half-Heusler CePtBi(110) surface, 9.6-Å-thick slab by GGA-PBEsol => density of electronic states g(E) within roughly 0.2 eV on either side of the Fermi level 2.934 states/eV per atom, spin polarization near EF 84.71 %, maximum spin magnetic moment on a single atom 0.852 Bohr magnetons
ordered LaAgSi₀.₅Sn₀.₅ [P3m1, #156] by PET-OMAD-S (machine-learned potential) (remark: without LO-TO splitting) => top zone-centre optical mode 225 cm^-1
Fe₂SnPb₃ [Fmm2, #42] by r²SCAN => magnetic moment 0.9 μB/atom
GeI2 [R-3m], sheet, 1 layer by HISS => computed lowest direct band-gap energy E_dir 3.473 eV, harmonic average of the effective mass of holes over crystal directions 0.743 m0 [expt.: bulk GeI2 (P-3m1): band gap = 2.59 eV (optical measurement)]
Y₃ScAg₂(101) surface [P4/mmm, #123], 17.0-Å-thick slab by HSE => density of electronic states g(E) within roughly 0.2 eV on either side of the Fermi level 0.709 states/eV per atom
MgNb₂S₄(001) surface [Pnnm, #58], 5.0-Å-thick slab by r²SCAN => mean NN distance 2.395 Å, slab thickness between the outermost nuclei 4.291 Å, shortest interatomic distance 2.338 Å
TmRe₂ [P6₃/mmc, #194], Mn on the Re site (Mn_Re) (6-fold site), site fraction 1/24 by GGA-PBEsol => density of electronic states g(E) within roughly 0.4 eV on either side of the Fermi level 2.668 states/eV per atom, spin polarization near EF -72.78 %, cell spin magnetic moment 17.52 Bohr magnetons, maximum spin magnetic moment on a single atom 1.481 Bohr magnetons
ordered In₀.₂Al₀.₈P₀.₄As₀.₆ [Cm, #8] by PET-OMat-S (machine-learned potential) => mean atomic volume 23 Å^3/atom